DFT results

r2SCAN predicts that orthorhombic ThPd$_2$ [Cmcm, orthorhombic] has a mean atomic volume of 20.7 A^3/atom.
r2SCAN predicts that trigonal NiCuSn$_2$ [P$\bar{3}$m1, trigonal] has a mean atomic volume of 17.7 A^3/atom.
PBE predicts that trigonal LaYReRu$_3$ [P$\bar{3}$m1, trigonal] has a mean atomic volume of 18.7 A^3/atom.
BEEF-vdW predicts that MgCd3S4 [P-43m] has a mean atomic volume of 29.7 A^3/atom.
r2SCAN predicts that L12 LaPd$_3$ [Pm$\bar{3}$m, cubic] has a mean atomic volume of 18.5 A^3/atom. In the lab, it shows a volume of 18.85 Å³/atom (diffraction).
r2SCAN gives tetragonal MgAu$_4$ [I4/m, tetragonal] a mean atomic volume of 17.4 A^3/atom.
r2SCAN predicts that cerussite (PbCO$_3$) has a mean atomic volume of 13.5 A^3/atom. In experiments on it, the volume is 13.50 Å³/atom (diffraction).
PBEsol predicts that tetragonal AcGaGe [I4$_1$md, tetragonal] has a mean atomic volume of 24.7 A^3/atom.
r2SCAN gives rhombohedral LiBiO$_3$ [R$\bar{3}$, rhombohedral] a mean atomic volume of 12.4 A^3/atom.
r²SCAN+rVV10 predicts that K2NiF4-type Ba$_2$PbO$_4$ has a mean atomic volume of 17.5 A^3/atom. Measurements on Ba2PbO4 (I4/mmm) find a volume of 17.44 Å³/atom (diffraction).
r2SCAN predicts that tetragonal Ni$_4$OsIr$_3$ [P$\bar{4}$m2, tetragonal] has a mean atomic volume of 12.3 A^3/atom.
r2SCAN gives cubic LaLuMg$_2$ [Fm$\bar{3}$m, cubic] a mean atomic volume of 28.5 A^3/atom.
PBE gives CsLa2Pa2As5 [R-3m] a mean atomic volume of 30.0 A^3/atom.
r²SCAN+rVV10 predicts that Cs3ScBr6 [C2/c] has a mean atomic volume of 37.7 A^3/atom.
r2SCAN gives cubic ThV$_2$Al$_{20}$ [Fd$\bar{3}$m, cubic] a mean atomic volume of 16.4 A^3/atom.
r²SCAN+rVV10 predicts that monoclinic K$_2$Pt(NO$_2$)$_3$Cl$_3$ [P2$_1$/m, monoclinic] has a mean atomic volume of 17.2 A^3/atom.